{"formula": "Nb₅Al₃", "case": "(101) film, approximately 11 Å thick, with Ta on the outermost Nb sites", "xc": "r2SCAN", "DOS within ~0.2 eV of E_F [states/eV per atom]": 0.825}
{"formula": "InAl2P2Sb", "sg": "I-4m2", "case": "(100) surface, 4.1 Å film", "xc": "HSE06", "average nearest-neighbor distance [Å]": 2.391, "slab thickness between the outermost nuclei [Å]": 4.759, "smallest interatomic separation [Å]": 2.288}
{"formula": "Y₃Sc₇", "case": "(100) film, roughly 8 Å in thickness, a {110} face of the cubic parent, outermost scandium substituted with zirconium", "xc": "r2SCAN", "DOS within ~0.2 eV of E_F [states/eV per atom]": 1.605}
{"formula": "Th2S3-type Ti₂O₃", "experimental value": "Ti2O3 (R-3c): band gap 0.1 eV", "xc": "GW (G₀W₀@r²SCAN)", "calculated max. energy gap near E_F [eV]": 1.614, "calculated E_LUMO − E_HOMO [eV]": 0.692}
{"formula": "B2 ZrCo", "case": "(110) surface, d_slab = 6.7 Å", "xc": "r2SCAN", "remark": "not the ground state", "DOS within ~0.2 eV of E_F [states/eV per atom]": 0.709, "spin polarization near the Fermi level [%]": -13.79, "largest atomic spin magnetic moment [μB]": 1.472}
{"formula": "phi-AgIn₂", "sg": "I4/mcm, #140", "case": "cobalt on the indium site, 1-in-16 replacement", "xc": "v2-sregTM", "DOS within ~0.4 eV of E_F [states/eV per atom]": 0.475}
{"formula": "tetragonal ordered Ge₀.₇₅Si₀.₂₅", "sg": "I4̄2d, #122", "case": "(110) surface, 11.9-Å-thick slab passivated with hydrogen", "xc": "HSE06", "E_vac − E_CBM [eV]": 3.16}
{"formula": "tetragonal CdIn₂SnAs₄", "sg": "I4̄2m, #121", "xc": "PET-OMat-S (machine-learned potential)", "atomic volume [A^3/atom]": 29.6}
{"formula": "Ti5CN4", "sg": "I4/mmm", "case": "(110) surface, 8.4 Å film", "xc": "PBEsol", "DOS within ~0.2 eV of E_F [states/eV per atom]": 0.393}
{"formula": "tetragonal NbCuAl", "sg": "I4mm, #107", "case": "(110) surface, d_slab = 16.2 Å", "xc": "HSE06", "electron work function [eV]": 4.17}
{"formula": "cubic TlPdF₃", "sg": "Pm3̄m, #221", "case": "mercury on the thallium site, 1-in-8 replacement", "xc": "PBEsol", "remark": "doubtful", "substitutional energy [eV]": 1.95}
{"formula": "tetragonal CdAs₂", "sg": "P4₁2₁2, #92", "case": "(001) surface, d_slab = 10.3 Å", "xc": "r²SCAN+D3(BJ)", "ionization potential (IP) [eV]": 4.72}
{"formula": "monoclinic La₂ScZrAs₄", "sg": "P2/m, #10", "case": "neutral lanthanum-on-scandium antisite, 32-atom simulation cell, with respect to the elemental phases", "xc": "PBEsol", "formation energy E_f [eV]": 0.24}
{"formula": "V5Ru6Si", "sg": "Cmmm", "case": "(010) surface, 12.7 Å film", "xc": "HSE06", "DOS within ~0.2 eV of E_F [states/eV per atom]": 0.666}
{"formula": "rhombohedral ordered YTe₀.₅S₀.₅", "sg": "R3m, #160", "xc": "BLYP", "remark": "doubtful: it includes the strain energy of another functional's geometry", "ΔH_f [eV per atom]": -1.67}
{"formula": "orthorhombic Pt₂CuAl", "sg": "Pmmm, #47", "xc": "PET-OMAD-S (machine-learned potential)", "bulk modulus B_0 [GPa]": 202}
{"formula": "triclinic Zr₃S", "sg": "P1, #1", "xc": "LDA", "DOS within ~0.4 eV of E_F [states/eV per atom]": 0.827}
{"formula": "cubic Ca₃GaN", "sg": "Pm3̄m, #221", "case": "neutral gallium vacancy, 35-atom simulation cell, with respect to the elemental phases", "xc": "LDA", "formation energy E_f [eV]": 0.87}
{"formula": "Nb8Mn3Fe5", "sg": "Pm-3m", "xc": "r2SCAN", "atomic volume [A^3/atom]": 14.4}
{"formula": "hexagonal WAl₅", "sg": "P6₃22, #182", "case": "niobium on the tungsten site, 1-in-6 replacement", "xc": "PBEsol", "DOS within ~0.4 eV of E_F [states/eV per atom]": 0.192}
{"formula": "monoclinic MgPbS₂", "sg": "C2/m, #12", "xc": "PBEsol", "ΔH_f [eV per atom]": -0.96}
{"formula": "Ta3TiV2C6", "sg": "P3m1", "case": "Ge substituting for C (site 2 of 6), 1 in 24", "xc": "r²SCAN+rVV10", "remark": "doubtful: the cells may differ in a second way, such as a distortion that only some of them made, so their differences needn't come from the stated change", "DOS within ~0.4 eV of E_F [states/eV per atom]": 0.369}
{"formula": "monoclinic Hf₂ZrSnS₈", "sg": "Pm, #6", "xc": "r²SCAN+rVV10", "remark": "doubtful: it includes the strain energy of another functional's geometry", "ΔH_f [eV per atom]": -1.53}
{"formula": "hexagonal La₃MnGaS₇", "sg": "P6₃, #173", "experimental value": "a = 10.215, c = 6.024 Å (diffraction)", "xc": "HSE06", "remark": "not the ground state", "lattice parameter a [Å]": 10.22, "c-axis length [Å]": 6.122, "ρ_calc [g/cc]": 4.587, "average nearest-neighbor distance [Å]": 2.517, "average nearest-neighbor distance around Ga (CN = 4) [Å]": 2.273}
{"formula": "orthorhombic Hf₃Rh₂CuGaAl₂", "sg": "Amm2, #38", "xc": "LDA", "DOS within ~0.2 eV of E_F [states/eV per atom]": 0.272}
{"formula": "CaBe2N2", "sg": "I4/mcm", "case": "(100) surface, 8.3 Å film", "xc": "PET-OMat-S+D3(BJ) (machine-learned potential)", "E_surf [J m-2]": 2.88}
{"formula": "trigonal Hf₂NiCu₃Al₂", "sg": "P3m1, #156", "case": "zirconium on the hafnium site (14-fold site), 1-in-8 replacement", "xc": "r2SCAN", "substitutional energy [eV]": -0.08}
{"formula": "trigonal Sr₃P₂", "sg": "P3̄m1, #164", "case": "(101̄0) surface, d_slab = 13.2 Å", "xc": "HISS+SOC", "calculated minimum direct band gap [eV]": 0.544}
{"formula": "rhombohedral Zr₂Se₃", "sg": "R3̄, #148", "xc": "r2SCAN", "ρ_calc [g/cc]": 5.869, "average nearest-neighbor distance [Å]": 2.716, "lattice parameter a [Å]": 6.541, "c-axis length [Å]": 19.21, "average nearest-neighbor distance around Zr (CN = 6) [Å]": 2.727}
{"formula": "Sc₃Pt₂", "case": "(10-10) film, approximately 12 Å thick, with Pd on the outermost Pt sites", "xc": "HSE06", "DOS within ~0.2 eV of E_F [states/eV per atom]": 0.502}
{"formula": "orthorhombic RbKCdSn", "sg": "Amm2, #38", "xc": "PBEsol", "Hill shear modulus [GPa]": 7.70, "Hill Young's modulus E_H [GPa]": 19.62, "ν (Hill average)": 0.273, "polycrystalline longitudinal sound velocity [km s⁻¹]": 2.535, "transverse wave speed c_T in a polycrystalline solid [km s⁻¹]": 1.415, "θ_D^el [K]": 139.1}
{"formula": "orthorhombic CaMg₂Pt", "sg": "Pnma, #62", "xc": "r2SCAN", "DOS within ~0.4 eV of E_F [states/eV per atom]": 0.459}